Computed values

silver indium selenide (R-3m), uniaxially strained by +0.75% along [1-100]
functional: DFT-PBEsol
remark: without LO-TO splitting
highest optical phonon frequency at Γ: 163 1/cm
expt.: unstrained AgInSe2 (I-42d): highest zone-centre phonon = 219 cm⁻¹ (single crystal, polarised far-infrared reflectivity at room temperature)

intermetallic CoRuAu2 (I-4m2), in the RuRhAu2 lattice
functional: SevenNet-0 (machine-learned potential)
remark: without LO-TO splitting
highest optical phonon frequency at Γ: 140 1/cm

Ti4STe7 (P3m1)
functional: rVV10
remark: without LO-TO splitting
highest optical phonon frequency at Γ: 300 1/cm

SnSi3Ge6 (Cm)
functional: SevenNet-0 (machine-learned potential)
remark: without LO-TO splitting
highest optical phonon frequency at Γ: 337 1/cm